Formula	Space group	System	Theory	Mean atomic volume [Å³/atom]	experiment
HfSiO4	Ima2	-0.5% strain applied along the [100] axis	DFT-PBE	25.4	unstrained HfSiO4 (I41/amd): volume = 10.73 Å³/atom (diffraction)
α-CuInSe2	-	-	DFT-PBEsol	24.1	volume = 24.29 Å³/atom (diffraction)